compound, symmetry, system, observed, functional, result
Ni3Cu3Sn2, "Pm, no. 6", "Cd-on-Sn substitution (CdSn) (site 2 of 2), 12.5% Cd-doped", -, rVV10, density of states within about 0.4 eV of the Fermi energy 0.527 states/eV per atom
fluorite-type SrF2, -, -, -, PW91, calculated bandgap energy 6.8 eV
SrH2, "Fm-3m, no. 225", "(111) surface plane, 6.8 Å thick layer", -, PBE, film thickness t from the outermost nuclear positions 4.984 angstrom; minimum nearest-neighbour distance 2.468 angstrom
Nb2O5, "Pmmn, no. 59", "(010) surface plane, 6.4 Å thick layer", Nb2O5 (phase not stated): electron affinity = 4.33 eV, r2SCAN, CBM depth below vacuum 3.8 eV
wurtzite BeO, "P6_3mc, no. 186", "(11-20) surface plane, 10.8 Å thick layer", "bulk BeO (wurtzite, P63mc): band gap = 10.6 eV", r²SCAN+D4, calculated bandgap energy 6.9 eV
Na5Cl3Br2, "C2/m, no. 12", "(100) surface plane, 18.2 Å thick layer", -, BLYP, IP 5.9 eV
SnSiC2, "P3m1, no. 156", "(11-20) surface plane, 8.4 Å thick layer", -, PBE0@PBE, calculated lowest direct band-gap energy E_dir 1.678 eV
LiF, -, -, static permittivity = 8.8, r2SCAN, static k value 8